tungsten mononitride [P6_3mc, #186], at 8 GPa by DFT-PBE -> cell parameter a 2.884 Å, c 6.420 Å, mass per unit volume 14.21 g/cc, mean nearest-neighbour distance 1.987 Å [experiment: WN (phase not stated) at ambient pressure: density 15940 kg/m³]
β-TaNO [P2_1/c, #14], ε_biax = +0.8% in the (010) plane by DFT (LDA) -> cell parameter a 4.968 Å, b-axis lattice constant 4.975 Å, c 5.192 Å, mass per unit volume 11.08 g/cc, mean nearest-neighbour distance 2.014 Å, shortest N–neighbor distance in the first coordination shell 2.043 Å [experiment: TaNO (baddeleyite (monoclinic), P21/c): a = 4.967, b = 5.035, c = 5.183 Å (300 K, powder XRD, on the paper's own axes)]
HfNbC2 [R-3m, #166] by DFT-PBE -> cell parameter a 3.222 Å, c 15.83 Å, mass per unit volume 10.34 g/cc, mean nearest-neighbour distance 2.269 Å
rock-salt ScN [Fm-3m], +2% biaxial strain in the (111) plane by DFT-PBE -> cell parameter a 4.566 Å, mass per unit volume 4.116 g/cc, mean nearest-neighbour distance 2.283 Å, shortest N–neighbor distance in the first coordination shell 2.283 Å, maximum distance from N to its first-shell neighbors 2.283 Å, (111) out-of-plane strain -0.829 % [experiment: unstrained ScN (NaCl type, Fm-3m): a = 4.505 Å; unstrained ScN (cubic, Fm-3m): density 4.21 g/cm³ (theoretical (fully dense) density)]
ZrVSe4 [P4/mmm, #123] by DFT-PBEsol -> cell parameter a 4.469 Å, c 6.347 Å, mass per unit volume 5.999 g/cc, mean nearest-neighbour distance 2.714 Å
Ba2Cr2SiO7 [P2_1, #4] by PBE+U -> cell parameter a 5.580 Å, b-axis lattice constant 8.267 Å, c 8.507 Å, conventional unit-cell parameter β 91.40 °
ordered Ge1.5Si1.5N4 [Pm, #6], ε_biax = +1.6% in the (001) plane by DFT (r2SCAN) -> cell parameter a 7.935 Å, b-axis lattice constant 3.041 Å, c 7.801 Å, mass per unit volume 4.245 g/cc, mean nearest-neighbour distance 1.775 Å, shortest Ge–neighbor distance in the first coordination shell 1.814 Å
ordered In0.5Al0.5N [P3m1, #156], uniaxially strained by -0.5% along [0001] by DFT-PBEsol -> cell parameter a 3.312 Å, c 5.421 Å, mass per unit volume 5.476 g/cc, mean nearest-neighbour distance 1.951 Å, shortest In–neighbor distance in the first coordination shell 2.093 Å, maximum distance from In to its first-shell neighbors 2.172 Å
Mg2ZnO3 [C2/m, #12], ε_biax = -1% in the (001) plane by DFT-PBEsol -> cell parameter a 9.382 Å, b-axis lattice constant 4.187 Å, c 6.010 Å, mass per unit volume 4.794 g/cc, mean nearest-neighbour distance 2.086 Å, shortest Mg–neighbor distance in the first coordination shell 2.079 Å
Ba2NiB6O12 [R-3, #148] by PBE+U -> cell parameter a 7.118 Å, c 16.88 Å
NiAl2 [P-3m1, #164] by DFT-PBEsol -> cell parameter a 2.781 Å, c 6.053 Å, mass per unit volume 4.614 g/cc, mean nearest-neighbour distance 2.453 Å
WHfS3Te [P3m1], at 1 GPa by r2SCAN+D3(BJ) -> cell parameter a 3.470 Å, c 12.23 Å, mass per unit volume 7.631 g/cc, mean nearest-neighbour distance 2.522 Å, shortest Te–neighbor distance in the first coordination shell 2.853 Å, maximum distance from Te to its first-shell neighbors 2.853 Å
ScHfMo2Ga2 [Amm2, #38], uniaxially strained by +1.5% along [010] by DFT-PBEsol -> cell parameter a 8.633 Å, b-axis lattice constant 5.309 Å, c 9.027 Å, mass per unit volume 8.906 g/cc, mean nearest-neighbour distance 2.717 Å, shortest Mo–neighbor distance in the first coordination shell 2.513 Å
ordered Cd0.5Zn0.5Se [R3m, #160] by DFT-PBEsol -> cell parameter a 4.127 Å, c 20.41 Å, mass per unit volume 5.555 g/cc, mean nearest-neighbour distance 2.488 Å
ordered Sn0.25Ge0.75Se [Pm, #6], ε_biax = +0.75% in the (001) plane by rev-vdW-DF2 -> cell parameter a 4.454 Å, b-axis lattice constant 3.989 Å, c 11.12 Å, mass per unit volume 5.482 g/cc, mean nearest-neighbour distance 2.617 Å, shortest Sn–neighbor distance in the first coordination shell 2.795 Å
Hf3Ti2Ga3 [P6_3/mcm, #193], ε_biax = -1.6% in the (0001) plane by DFT-PBEsol -> cell parameter a 7.659 Å, c 5.434 Å, mass per unit volume 10.11 g/cc, mean nearest-neighbour distance 2.687 Å, shortest Hf–neighbor distance in the first coordination shell 2.682 Å, maximum distance from Hf to its first-shell neighbors 3.283 Å